Calculated properties

At the GAM level, HfV3Ga2C2 (P3m1) shows a density of states within about 0.2 eV of the Fermi level of 0.549 states/eV per atom.
According to r²SCAN-L, Ni2Nb3Si3Ge (Cm) has a density of states within about 0.2 eV of the Fermi level of 0.516 states/eV per atom.
At the TM level, Mo6W (I4/mmm) (remark: doubtful) shows a density of states within about 0.2 eV of the Fermi level of 0.544 states/eV per atom.
At the GGA-PBEsol level, FeMn2As (F-43m) (biaxially strained by +3% in the (110) plane) (remark: doubtful) shows a density of states within about 0.2 eV of the Fermi level of 0.759 states/eV per atom, a mean Fermi velocity of 1.647 10⁵ m/s, a spin polarisation near the Fermi level of 96.38 %, a largest spin moment on one atom of 2.674 μB, a magnetocrystalline anisotropy (positive for an easy axis) of 0.008 meV/atom and a magnetocrystalline anisotropy per volume (positive for an easy axis) of 0.117 MJ/m³.
According to OFR2, HfSc2Mg2 (I4/mmm) has a density of states within about 0.2 eV of the Fermi level of 0.793 states/eV per atom.
According to HSE, NbPSe (P4/nmm) (using the UPSe cell parameters) has a density of states within about 0.2 eV of the Fermi level of 0.382 states/eV per atom.
According to GGA-PBEsol, Mn3Si (trimanganese silicide) (Pm-3m) has a density of states within about 0.2 eV of the Fermi level of 1.014 states/eV per atom, a mean Fermi velocity of 1.990 10⁵ m/s, a spin polarisation near the Fermi level of 64.01 %, a shear modulus (Hill average) of 75.82 GPa, a Young's modulus (Hill average) of 205.4 GPa and an elastic constant C11 of 265.7 GPa.
At the r²SCAN level, CdHg3S2Se2 (R-3m) shows a density of states within about 0.2 eV of the Fermi level of 0.422 states/eV per atom.
At the HISS level, Cu2ErLaSi2 (P-3m1) shows a density of states within about 0.2 eV of the Fermi level of 0.194 states/eV per atom, a spin polarisation near the Fermi level of 12.04 % and a largest spin moment on one atom of 3.024 μB.
At the GGA-PBEsol level, MoVTi3N5 (R3m) shows a density of states within about 0.2 eV of the Fermi level of 0.515 states/eV per atom.
At the HSE level, Fe4EuCaSi4 (Cmmm) shows a density of states within about 0.2 eV of the Fermi level of 0.304 states/eV per atom, a spin polarisation near the Fermi level of 19.51 % and a largest spin moment on one atom of 6.873 μB.
According to OFR2, W7V (P4/mmm) has a density of states within about 0.2 eV of the Fermi level of 0.378 states/eV per atom.
At the HSE level, Co2B (dicobalt boride) (I4/mcm) (+0.5% [110] uniaxial strain) (remark: doubtful: the cells may differ in a second way, such as a distortion that only some of them made, so their differences needn't come from the stated change) shows a density of states within about 0.2 eV of the Fermi level of 0.165 states/eV per atom, a spin polarisation near the Fermi level of 3.81 %, a largest spin moment on one atom of 1.702 μB, an energy relative to the unstrained cell of -0.361 meV/atom and a uniaxial stress, positive in tension of 1.879 GPa. Experimentally, unstrained Co2B (I4/mcm) has an ordered moment of 0.81 μB (single crystal, for Co, magnetometry).
At the HISS level, ZnCu2Pt2 (R-3m) shows a density of states within about 0.2 eV of the Fermi level of 0.274 states/eV per atom.
According to LDA, Pd4Sr2As3 (I-4m2) has a density of states within about 0.2 eV of the Fermi level of 0.465 states/eV per atom.
At the r²SCAN level, In2PdY6 (P-62m) shows a density of states within about 0.2 eV of the Fermi level of 1.373 states/eV per atom.